Formula	Symmetry	System	measured	Method	Result
post-perovskite calcium metastannate	-	-	CaSnO3 (Pnma): band gap 4.6 eV (powder, diffuse reflectance)	DD-PBE0	theoretical energy band gap 4.82 eV
MgZnCdSnSe4	I-4	-	-	Hartree-Fock	lowest Γ-point phonon frequency excluding acoustic modes (imaginary reported as negative) 48.94 1/cm
TaNb5V4	Amm2	-	-	PET-MAD-S 1.6 (machine-learned potential)	isotropic aggregate V_S 1.545 km s⁻¹; Θ_D (elastic) 205.8 K
AgAlSe2	P3m1	+1.5% uniaxial strain along [1-100], other dimensions held	unstrained AgAlSe2 (I-42d): band gap 2.5 eV	PBE0	theoretical minimum direct energy gap 2.648 eV; E_strain 1.496 meV/atom; uniaxial stress (tension positive) 1.452 GPa